As measured, Mn3B4 (Immm) has a volume of 8.24 Å³/atom (diffraction). DFT-r2SCAN gives orthorhombic Mn3B4 (space group No. 71) a volume of 8.1 Å³ per atom.

DFT-r2SCAN predicts that orthorhombic LiHSe (space group No. 26) has a volume of 18.3 Å³ per atom.

DFT-HSE06 predicts that orthorhombic Pd2Pt6In (space group No. 44) (biaxially strained by +1.5% in the (100) plane) has a volume of 15.5 Å³ per atom.

DFT-r2SCAN predicts that trigonal Al2BN2P (space group No. 156) has a volume of 11.2 Å³ per atom.

HISS+SOC gives monoclinic CuWS4 (space group No. 13) (at p = 6 GPa) a volume of 17.2 Å³ per atom.

DFT-HSE06 predicts that monoclinic Cd4Zn2S3Te3 (space group No. 8) (biaxially strained by +1% in the (001) plane) has a volume of 28.3 Å³ per atom.

DFT-PBEsol predicts that monoclinic Pt3AgAu (space group No. 8) (R3m-type ordering) has a volume of 15.6 Å³ per atom.

DFT-r2SCAN gives Ba5In (space group P4/mmm) a volume of 57.0 Å³ per atom.

DFT-r2SCAN predicts that monoclinic Cu4MnSi2S7 (space group No. 5) has a volume of 17.9 Å³ per atom.

DFT-r2SCAN predicts that rhombohedral Sc5YGaN7 (space group No. 160) has a volume of 11.6 Å³ per atom.

DFT-PBEsol gives monoclinic Na3BrI2 (space group No. 8) (P1-type ordering) a volume of 40.5 Å³ per atom.

rigid-ion Morse (force field) predicts that tetragonal Sr2SnO4 (space group No. 138) (remark: doubtful) has a volume of 15.0 Å³ per atom.

PET-MAD-S 1.6 (machine-learned potential) gives TaV2N3 (space group R32) a volume of 9.4 Å³ per atom.

MACE-MPA-0 (machine-learned potential) gives Sr2CaGa2As4 (space group C2/m) (-3.6% biaxial strain in the (001) plane) a volume of 24.5 Å³ per atom.

PET-OMat-S (machine-learned potential) predicts that CrSb2O6 (space group P42/mnm) has a volume of 12.1 Å³ per atom.

DFT-r2SCAN predicts that cubic Sc2GeTe4 (space group No. 227) has a volume of 32.4 Å³ per atom.

DFT-r2SCAN gives Zr4RuNi (space group P4/mmm) a volume of 18.8 Å³ per atom.

Measurements on Cr3Pt (Pm-3n) find a volume of 13.03 Å³/atom (diffraction). MACE-MPA-0 (machine-learned potential) gives A15 Cr3Pt a volume of 13.0 Å³ per atom.

SevenNet-l3i5 (machine-learned potential) gives tetragonal LaAgOSe (space group No. 129) a volume of 20.4 Å³ per atom.

mBEEF gives rhombohedral Mg4Au3Ga (space group No. 166) a volume of 17.3 Å³ per atom.

As measured, C28H16S2 (P21/c) at ambient pressure has a volume of 10.14 Å³/atom (113 K, diffraction). r2SCAN+D3(BJ) gives monoclinic C28H16S2 (space group No. 14) (at p = 4.5 GPa) a volume of 8.3 Å³ per atom.

rev-vdW-DF2 predicts that trigonal GaScN2 (space group No. 164) has a volume of 12.3 Å³ per atom.

LAK gives tetragonal Ca3In2O6 (space group No. 139) a volume of 14.9 Å³ per atom.

PET-OMAD-S (machine-learned potential) predicts that tetragonal Sr2Ca2As2Se (space group No. 139) (at p = 1 GPa) has a volume of 30.6 Å³ per atom.